Crystal & Space group & System & Functional & Remark & Maximum zone-center phonon frequency (no LO-TO splitting) [cm^-1] & experiment \\
\hline
ZrN & P63/mmc & - & PET-OMAD-S (machine-learned potential) & without LO-TO splitting & 630 & - \\
HfNb$_2$Te$_6$ & P$\bar{3}$1m, no. 162 & - & r²SCAN+D3(BJ) & without LO-TO splitting & 236 & - \\
Zr$_3$AlC & Pm$\bar{3}$m, no. 221 & on the lattice of Ti3AlC & GGA-PBEsol & without LO-TO splitting & 830 & - \\
aluminium orthovanadate & F$\bar{4}$3m, no. 216 & +2% biaxial strain in the (001) plane & GGA-PBEsol & without LO-TO splitting & 1002 & - \\
MoMnAl & I4mm, no. 107 & - & HISS & without LO-TO splitting & 392 & - \\
KBiSe2 & R3m & at 3 GPa & r²SCAN & without LO-TO splitting & 172 & - \\
stannic sulfide & R$\bar{3}$m, no. 166 & +3% uniaxial strain along [1-100] & rVV10 & without LO-TO splitting & 322 & unstrained SnS2 (P-3m1): highest zone-centre phonon = 339 cm⁻¹ (single crystal, room-temperature far-infrared reflectivity) \\
alpha-titanium & - & - & MACE-MPA-0 (machine-learned potential) & without LO-TO splitting & 115 & - \\